Simulation summary

According to DFT-LDA, TiScN2 (P4/mmm) has a lowest zone-centre optic mode frequency (negative when imaginary) of 291.2 cm-1.
At the GGA-PBE level, strontium stannate (Imma) shows a mean atomic volume of 13.8 Å3/atom. Measurements on SrSnO3 (Pnma) find a volume of 13.13 Å³/atom (diffraction).
According to r²SCAN, elpasolite dipotassium sodium hexafluoroaluminate (-1% (111) biaxial strain) has a strain energy Es of 0.880 meV atom⁻¹ and an avg. in-plane stress (+ = tension) of -1.086 GPa.
At the r2SCAN+rVV10 level, In3PAsSb (Imm2) shows a formation enthalpy of -0.27 eV/atom.
At the GGA-PBEsol level, Zn2MgSe3 (P3m1) shows an electron band mass of 0.11 m_e.
According to HSE06@PBE, a sheet of In4TeSeS2 (+2% uniaxial strain in its plane, at right angles to a shortest lattice vector) has a calculated band gap of 1.97 eV.
At the PET-OMAD-S (machine-learned potential) level, baddeleyite-type TaNO (under uniaxial strain of -3.6% in the [001] direction) shows a strain energy Es of 16.58 meV atom⁻¹ and a uniaxial stress (+ tensile, − compressive) of -13.15 GPa.
According to DFT-LDA, GaAlSb2 (R3m) has a mean atomic volume of 28.1 Å3/atom.
According to rigid-ion Morse (force field), Zn5MgO6 (C222) (under uniaxial strain of -1.5% in the [001] direction) has a mean atomic volume of 11.7 Å3/atom.
According to PBE+U, cubic perovskite KNiF3 (Pm-3m) has a largest atomic spin magnetic moment of 1.819 μB. In experiments on it, the ordered moment is 2.2 μB (perovskite, for Ni).
According to vdW-DF-C09, Al2GaIn3N6 (P3m1) (+2.4% (11-20) biaxial strain) has a mh* (harmonic average over directions) of 0.219 m_e.
At the GGA-PBEsol level, MoW2O9 (Cmmm) (under uniaxial strain of +2.4% in the [010] direction) shows a calculated Eg^dir of 0.943 eV.